Crystal & Symmetry & System & experiment & Method & Remark & Theoretical VBM–CBM gap [eV] \\
\hline
Cs₃CuF₆ & P-1, triclinic & under 4 GPa pressure & - & DFT-HSE06 & - & 3.9 \\
Na₂LiTlI₄ & Cmmm, orthorhombic & (010) in-plane biaxial strain of +0.5% & - & DFT-HSE06 & - & 3.6 \\
monoclinic HfO₂ & P2₁/c, monoclinic & under 2 GPa pressure & HfO2 (monoclinic, P21/c) at ambient pressure: band gap = 5.8 eV & DFT (LDA) & - & 3.8 \\
ZnInAl₃ & Cm, monoclinic & - & - & BLYP & - & 0.0 \\
beta-C₂H₂O₄ & - & - & - & HSE06+D3(BJ) & - & 5.1 \\
Ni₄Au & R-3m, rhombohedral & under 6 GPa pressure & - & PBEsol+DMFT & - & 0.0 \\
Ca3SSe2 & P-3m1 & - & - & DFT (LDA) & - & 1.9 \\
Zr2Pt2GaSb & I-42d & - & - & DFT-PBEsol & - & 1.1 \\
InSb₂O₄Br & P4/mmm, tetragonal & - & - & DFT (LDA) & - & 0.9 \\
In₃AlP₃Sb & Pmm2, orthorhombic & +3% equibiaxial strain in (100), other strain components zero & - & DFT-HSE06 & - & 0.8 \\
SrLaAuSTe2 & Cmcm & -0.8% biaxial strain in the (001) plane & - & BLYP & - & 0.9 \\
Ca₃SrNb₂O₉ & P-3m1, trigonal & - & - & DD-RSH-CAM & - & 5.9 \\
ScIn₂N₃ & Imm2, orthorhombic & - & - & DFT-PBEsol & - & 1.1 \\
InAlN₂ & R3m, rhombohedral & +3% equibiaxial strain in (10-10), other strain components zero & Al0.5In0.5N (alloy, wurtzite, P63mc): optical gap = 2.56 eV (film, sputtered on sapphire, degenerate n-type 10^20-10^21 cm-3, Burstein-Moss shifted) & vdW-DF-C09 & - & 0.6 \\
Fe₄Sn₃ & I4/mmm, tetragonal & - & - & DFT-HSE06 & - & 0.0 \\
SiGe & Imm2, orthorhombic & (001) in-plane biaxial strain of -2.4% & Si0.5Ge0.5 (alloy, amorphous): optical gap = 1.45 eV (film, hydrogenated a-Si,Ge:H, about 50 at.% Ge, glow discharge, Tauc plot) & GW (G₀W₀@r²SCAN) & - & 0.5 \\
Cs₂TiSe₃ & Cmcm, orthorhombic & (010) in-plane biaxial strain of +1% & - & DFT-HSE06 & - & 1.9 \\
WP₂ & C2/m, monoclinic & (100) in-plane biaxial strain of -3% & unstrained WP2 (Cmc21): band gap = 0 eV (a metal, no gap) & DFT-PBEsol & - & 0.0 \\
Cd2SnS2Se & P3m1 & on the lattice of Pb2SnS2Se & - & DFT-r2SCAN & doubtful: a control may not isolate what it is meant to, or may not be quite as described & 0.6 \\
IrB₄ & R-3m, rhombohedral & lattice fixed to that of NiB₄ & - & DFT-HSE06 & - & 0.0 \\
ZrIrIn₅ & P4/mmm, tetragonal & - & - & DFT-HSE06 & - & 0.0 \\
Pb2MgSSe2 & Imm2 & - & - & TM & - & 0.5 \\
wurtzite CdSe & P63mc & -1.5% uniaxial strain along [11-20] & unstrained CdSe (P63mc): band gap = 1.7 eV (bulk) & DD-r²SCANH & - & 1.6 \\
TiCuAl₅ & P4/mmm, tetragonal & - & - & WC & - & 0.0 \\